Compound  Space group  measured  Method  Remark  Result
Ce2Zn  C2/c  -  r2SCAN  -  largest site-resolved magnetic moment 0.67 μB; μ_0M_s 0.25 T; magnitude of the spin polarisation of the Fermi-level density of states 30 %; energy of the lowest non-ferromagnetic order relative to the ferromagnetic state 12 meV per magnetic atom
Ti11Co4Ga9  Cmmm, #65  -  r2SCAN  the magnetic order is undecided  largest site-resolved magnetic moment 0.88 μB; μ_0M_s 0.05 T; magnitude of the spin polarisation of the Fermi-level density of states 20 %; energy of the lowest non-ferromagnetic order relative to the ferromagnetic state -20 meV per magnetic atom
WAl31Bi16P16  C2  -  r2SCAN+rVV10  the magnetic order is undecided  largest site-resolved magnetic moment 0.55 μB; μ_0M_s 0.01 T; energy of the lowest non-ferromagnetic order relative to the ferromagnetic state 0.0 meV per magnetic atom
Gd24BiGa7O48  Cm, #8  -  r2SCAN  the magnetic order is undecided  largest site-resolved magnetic moment 6.86 μB; μ_0M_s 0.00 T; energy of the lowest non-ferromagnetic order relative to the ferromagnetic state -3 meV per magnetic atom
Li3Ba2MgSb4  P-4m2, #115  -  r2SCAN+rVV10  the magnetic order is undecided  largest site-resolved magnetic moment 0.06 μB; μ_0M_s 0.03 T; magnitude of the spin polarisation of the Fermi-level density of states 40 %; energy of the lowest non-ferromagnetic order relative to the ferromagnetic state 2 meV per magnetic atom
MnIn36Te18Se17  P3m1  -  r2SCAN+rVV10  -  largest site-resolved magnetic moment 4.08 μB; μ_0M_s 0.00 T; energy of the lowest non-ferromagnetic order relative to the ferromagnetic state -11 meV per magnetic atom
perovskite scandium chromite  -  ordered moment = 2.7 μB (for Cr, at 1.5 K, by neutron diffraction, on a powder)  r2SCAN+U+rVV10  -  largest site-resolved magnetic moment 2.35 μB; μ_0M_s 0.00 T; energy of the lowest non-ferromagnetic order relative to the ferromagnetic state -16 meV per magnetic atom
ZrNi4Sn  F-43m, #216  -  r2SCAN  the magnetic order is undecided  largest site-resolved magnetic moment 0.21 μB; μ_0M_s 0.09 T; magnitude of the spin polarisation of the Fermi-level density of states 24 %; energy of the lowest non-ferromagnetic order relative to the ferromagnetic state 3 meV per magnetic atom